At the HSE06 level, HgMoS2 [R3m, No. 160] shows a computed smallest direct gap of 0.12 eV.

According to r2SCAN+U, clinopyroxene zinc metasilicate (spin polarisation off) has a computed smallest direct gap of 4.34 eV.

According to r2SCAN+U, Cr2VO5 [P21/c, No. 14] has a computed smallest direct gap of 0.94 eV.

At the HSE06 level, Li2BaMn4N4 [I4/mmm, No. 139] shows a computed smallest direct gap of 1.27 eV.

At the HSE06 level, Ag2ReCl6 [P-31m] shows a computed smallest direct gap of 2.60 eV.

At the HSE06 level, Cu3GeO4 [C2/m, No. 12] shows a computed smallest direct gap of 2.76 eV, a ρ of 6.02 g cm⁻³ and an E_compound − E_competing phases of 5 meV atom⁻¹.

At the r²SCAN level, Ca3HfO5 [P63/mmc, No. 194] shows a computed smallest direct gap of 0.45 eV.

According to r2SCANh, BaHfSe3 [P63cm, No. 185] has a computed smallest direct gap of 0.98 eV, a bandgap calculated with spin–orbit coupling (SOC) of 0.82 eV, a ρ of 6.33 g cm⁻³ and an E_compound − E_competing phases of 29 meV atom⁻¹.

At the HSE06 level, BaSrPrSbO6 [F-43m, No. 216] (remark: 4f levels left out) shows a computed smallest direct gap of 5.33 eV and a bandgap calculated with spin–orbit coupling (SOC) of 5.33 eV.

According to HSE06, MgZnSe2 [P3m1] has a computed smallest direct gap of 2.29 eV, a ρ of 4.53 g cm⁻³ and an E_compound − E_competing phases of 95 meV atom⁻¹.

According to HSE06, MgBeC [P4/nmm, No. 129] has a computed smallest direct gap of 2.61 eV.

At the HSE06 level, Fe2W2O9 [C2/c, No. 15] shows a computed smallest direct gap of 3.76 eV, a ρ of 6.61 g cm⁻³ and an E_compound − E_competing phases of 42 meV atom⁻¹.

When KNa2Sb (Fm-3m) is measured, the band gap is 1.0 eV. According to HSEsol, KNa2Sb [P-3m1, No. 164] has a computed smallest direct gap of 1.04 eV, a bandgap calculated with spin–orbit coupling (SOC) of 0.78 eV, a ρ of 2.64 g cm⁻³ and an E_compound − E_competing phases of 8 meV atom⁻¹.

At the r2SCAN+rVV10 level, MgGa2TiO6 [P2/c] shows a computed smallest direct gap of 3.31 eV.

At the r²SCAN level, Cu5ScO4 [P21/c, No. 14] shows a computed smallest direct gap of 0.70 eV.

At the HSE06 level, Ti2GeO6 [P42/mnm] shows a computed smallest direct gap of 3.02 eV, a ρ of 4.89 g cm⁻³ and an E_compound − E_competing phases of 45 meV atom⁻¹.

At the HSE06 level, LiFeAlH6 [P312, No. 149] shows a computed smallest direct gap of 3.82 eV.

According to HSE06, MgSc2GaTiN5 [P3m1, No. 156] has a computed smallest direct gap of 2.40 eV and a bandgap calculated with spin–orbit coupling (SOC) of 1.71 eV.

According to r2SCAN+rVV10, HfWO5 [P-1, No. 2] has a computed smallest direct gap of 3.95 eV.

According to HSE06, Zr(HPO4)F2 [P-1, No. 2] has a computed smallest direct gap of 6.58 eV.

At the r2SCAN+U level, CuZnNiO3 [P21/c, No. 14] shows a computed smallest direct gap of 1.41 eV.

According to HSE06, Na5GeP3 [P21/c, No. 14] has a computed smallest direct gap of 1.88 eV, a ρ of 2.41 g cm⁻³ and an E_compound − E_competing phases of -11 meV atom⁻¹.

According to HSE06, LiBaSr2Sc2GaAs2O5 [Cmme, No. 67] has a computed smallest direct gap of 1.96 eV.

As measured, Bi2S3 (Pnma) has a smallest direct gap of 1.7 eV (electrodeposited film). At the r2SCAN+rVV10 level, Bi2S3 [P21/m] (no spin) shows a computed smallest direct gap of 1.31 eV.

According to r2SCAN+rVV10, Pb2ZrO5 [P21/c] has a computed smallest direct gap of 1.79 eV.

At the HSE06 level, Mn3GeTe [P4/nmm, No. 129] shows a computed smallest direct gap of 0.86 eV and a bandgap calculated with spin–orbit coupling (SOC) of 0.82 eV.

According to r2SCAN+rVV10, AuRuF7 [P21/m] has a computed smallest direct gap of 0.74 eV.

At the r2SCAN+U+rVV10 level, FeTaO4 (iron(III) tantalate) [P-1, No. 2] shows a computed smallest direct gap of 2.66 eV.

Experiment gives Li2SnS3 (C2/c) a band gap of 2.38 eV and a density of 3.507 g/cm³ (monoclinic, X-ray density). At the r2SCANh level, Li2SnS3 [C2/c] shows a computed smallest direct gap of 2.47 eV, a ρ of 3.49 g cm⁻³ and an E_compound − E_competing phases of 13 meV atom⁻¹.

At the r2SCAN+rVV10 level, SrAg2F4 [I4/mcm] shows a computed smallest direct gap of 2.37 eV.

At the HSE06 level, Cs2Sr(TeO4)(TeO3) [P3m1, No. 156] shows a computed smallest direct gap of 4.38 eV.

According to r2SCAN+rVV10, Sc2GeS5 [P21/c, No. 14] has a computed smallest direct gap of 1.91 eV.